Calculated properties

| Compound | Space group | Case | Method | Remark | Result | measured |
|---|---|---|---|---|---|---|
| MoSe₆W | Amm2, orthorhombic | - | rev-vdW-DF2 | - | crystal density 6.383 g/cm3; mean nearest-neighbour (NN) spacing 2.402 angstrom; unit-cell edge length a 4.910 angstrom; lattice parameter b 4.834 angstrom; c-axis lattice parameter 16.52 angstrom; average first-shell bond length around the Se site 2.481 angstrom | - |
| CdO₂Zn | P3m1, trigonal | - | PBEsol | - | average volume per atom 14 Å³ per atom | - |
| Sn3C2Ge | I-4m2 | - | LDA | - | calculated band gap 0.0 eV | - |
| SSiZr | P4/nmm, tetragonal | +1% biaxial strain parallel to (001) | LDA | - | average volume per atom 16 Å³ per atom | unstrained SSiZr (P4/nmm): volume = 16.86 Å³/atom (diffraction) |
| Al₃CoNi₂ | C2/m, monoclinic | - | EAM (force field) | - | average volume per atom 11 Å³ per atom | - |
| ZrTaCu2 | Pmma | - | PET-OMat-S (machine-learned potential) | - | frequency of the lowest Γ-point optical mode (negative values denote imaginary frequencies) 49.09 1/cm | - |
| Cd₃Pb₃Se₂Te₄ | P3m1, trigonal | with the lattice vectors of Cd₃Hg₃Se₂Te₄ | PBE | - | calculated band gap 0.3 eV | - |
| O₅Ta₂ | Cmmm, orthorhombic | - | PBEsol | - | ΔE_f -2.9 eV/atom | O5Ta2 (β, orthorhombic): formation enthalpy = -3.0313 eV/atom |
| MoS2 | - | sheet, +1% uniaxial strain in its plane, at right angles to a shortest lattice vector | SevenNet-l3i5 (machine-learned potential) | without LO-TO splitting | top zone-centre optical mode 467 1/cm | - |
| Al₂InN₄Y | R3m, rhombohedral | - | PET-OMAD-S+D3(BJ) (machine-learned potential) | - | bulk elastic modulus 200 GPa | - |
| Cl₂Li₅PS₄ | Amm2, orthorhombic | +0.75% [010] uniaxial strain | PBE | - | average volume per atom 19 Å³ per atom | - |
| AlB₃N₄ | Imm2, orthorhombic | under an applied pressure of 0.5 GPa | PBEsol+D3(BJ) | - | average volume per atom 9 Å³ per atom | - |
| CdZnW2O8 | P2 | - | PBE | - | elastic Debye temperature θ_D 318.6 K | - |
| elpasolite Cs₂F₆NaY | Fm-3m, cubic | - | PBE | - | unit-cell edge length a 9.189 angstrom; crystal density 4.209 g/cm3; mean nearest-neighbour (NN) spacing 2.425 angstrom | a = 9.057 Å (powder X-ray diffraction) |
| AlAs₂Ga | Cc, monoclinic | - | PET-MAD-S 1.6 (machine-learned potential) | - | average volume per atom 23 Å³ per atom | - |
| Mn₃TaZn₄ | Cmmm, orthorhombic | -1.5% biaxial strain parallel to (100) | PBEsol | - | magnetic moment 1.0 μB/atom | - |